Simulation summary

## In3Ga2P3As2 (#8)
DFT-PBE results
lattice constant a: 7.170 Å
b lattice parameter: 4.171 Å
unit cell dimension c: 17.18 Å
density: 4.742 g/cm3
mean nearest-neighbour (NN) spacing: 2.511 Å
mean bond length at the As site for 4-fold coordination: 2.573 Å

## rock-salt indium nitride (#225)
DFT-PBEsol results
lattice constant a: 4.641 Å
density: 8.561 g/cm3
mean nearest-neighbour (NN) spacing: 2.320 Å
mean bond length at the In site for 6-fold coordination: 2.320 Å
expt.: InN (hexagonal, P63mc): density 6.88 g/cm³ (298 K)

## AuInSn, (110) slab, around 9 Å in thickness
DFT-PBE results
lattice constant a: 4.760 Å
b lattice parameter: 12.61 Å
mean nearest-neighbour (NN) spacing: 2.858 Å
out-of-plane distance between the outermost atoms: 7.541 Å

## SnGeO4 (#14)
DFT-PBE results
lattice constant a: 4.966 Å
b lattice parameter: 4.970 Å
unit cell dimension c: 4.991 Å
cell angle beta (conventional cell): 93.43 degrees

## matlockite-type SrFBr (#129)
DFT-PBEsol results
lattice constant a: 4.176 Å
unit cell dimension c: 7.294 Å
density: 4.870 g/cm3
mean nearest-neighbour (NN) spacing: 2.725 Å
shortest interatomic distance d_min: 2.489 Å
expt.: a = 4.218, c = 7.337 Å

## CrReO4 (#215), N_O, 6.25% N-doped
DFT-r2SCAN results
lattice constant a: 4.358 Å
avg. dopant–NN distance (2 neighbors): 1.828 Å
volumetric strain based on volume per atom: -1.207 %

## Ga2AlP3 (#44)
DFT-r2SCAN results
lattice constant a: 3.861 Å
b lattice parameter: 11.58 Å
unit cell dimension c: 5.455 Å

## La2GaAl2As (#44)
DFT-PBEsol results
lattice constant a: 4.329 Å
b lattice parameter: 4.342 Å
unit cell dimension c: 14.70 Å

## IrSi2 (Fm-3m)
DFT-r2SCAN results
lattice constant a: 5.680 Å

## GeSb2Se4, Sn_Sb (site 2 of 2) in a sheet, 1 out of 8
rev-vdW-DF2 results
lattice constant a: 3.981 Å
out-of-plane distance between the outermost atoms: 10.56 Å
avg. dopant–NN distance (6 neighbors): 2.943 Å
per-atom area change ΔA/A0: -0.359 %

## NbWSe3Te (#156)
PBE+D3(BJ) results
lattice constant a: 3.389 Å
unit cell dimension c: 13.01 Å

## C5Si (#156), Al_C (site 5 of 5), +0.75% (0001) biaxial strain ({111} of the parent cubic lattice), 1 out of 45 replaced
DFT-PBEsol results
lattice constant a: 2.735 Å
unit cell dimension c: 6.849 Å
avg. dopant–NN distance (3 neighbors): 1.878 Å
volumetric strain based on volume per atom: 1.562 %

## Ba2SrTi3O9 (Amm2), N substituting for O (site 3 of 5), 11.1% N
DFT-PBEsol results
lattice constant a: 3.961 Å
b lattice parameter: 16.99 Å
unit cell dimension c: 5.689 Å
avg. dopant–NN distance (2 neighbors): 1.995 Å
volumetric strain based on volume per atom: 2.064 %

## y-yttrium disilicate, Zr_Y, 1 out of 8
DFT-r2SCAN results
lattice constant a: 5.023 Å
b lattice parameter: 8.064 Å
unit cell dimension c: 7.321 Å
avg. dopant–NN distance (7 neighbors): 2.304 Å
volumetric strain based on volume per atom: -0.670 %

## bismuth oxyselenide (#139)
DFT-PBE results
lattice constant a: 3.927 Å
unit cell dimension c: 12.40 Å
density: 9.185 g/cm3
mean nearest-neighbour (NN) spacing: 2.538 Å
shortest interatomic distance d_min: 2.342 Å
expt.: a = 3.88, c = 12.16 Å (tetragonal layered)

## Nb2SC MAX phase (#194)
DFT-PBEsol results
lattice constant a: 3.261 Å
unit cell dimension c: 11.59 Å
expt.: a = 3.279, c = 11.49 Å (293 K, powder XRD)

## Al3B5N8 (#8), Zn_Al (site 1 of 3), 1 out of 6
DFT-r2SCAN results
lattice constant a: 18.44 Å
b lattice parameter: 2.751 Å
unit cell dimension c: 4.795 Å
avg. dopant–NN distance (4 neighbors): 1.896 Å
volumetric strain based on volume per atom: 0.236 %

## MgZnO2 (#65)
DFT-PBE results
lattice constant a: 7.868 Å
b lattice parameter: 7.890 Å
unit cell dimension c: 3.299 Å
density: 3.946 g/cm3
mean nearest-neighbour (NN) spacing: 1.969 Å
shortest interatomic distance d_min: 1.958 Å

## silica, (0001) slab, around 7 Å in thickness
DFT-PBE results
lattice constant a: 5.029 Å
b lattice parameter: 8.711 Å
mean nearest-neighbour (NN) spacing: 1.592 Å
out-of-plane distance between the outermost atoms: 6.651 Å

## VNiSi (#216), Nb_V, 1 out of 8
DFT-PBE results
lattice constant a: 5.511 Å
avg. dopant–NN distance (4 neighbors): 2.401 Å
volumetric strain based on volume per atom: 1.615 %

## BaSrNb2O6 (#65)
DFT-PBEsol results
lattice constant a: 8.086 Å
b lattice parameter: 8.086 Å
unit cell dimension c: 4.048 Å

## Ga2AlN3 (P3m1), O substituting for N (site 3 of 6), 1 in 18
DFT-PBE results
lattice constant a: 3.202 Å
unit cell dimension c: 15.60 Å
avg. dopant–NN distance (4 neighbors): 2.003 Å
volumetric strain based on volume per atom: 1.357 %

## InGaSeTe, freestanding sheet
DFT-PBEsol results
lattice constant a: 4.009 Å
mean nearest-neighbour (NN) spacing: 2.618 Å
out-of-plane distance between the outermost atoms: 5.199 Å
mean bond length at the Se site for 3-fold coordination: 2.547 Å

## YNiAl (#189)
DFT-PBE results
lattice constant a: 6.961 Å
unit cell dimension c: 3.918 Å
density: 5.289 g/cm3
mean nearest-neighbour (NN) spacing: 2.696 Å
shortest interatomic distance d_min: 2.551 Å
expt.: a = 7.039 Å (single crystal, single-crystal X-ray diffraction)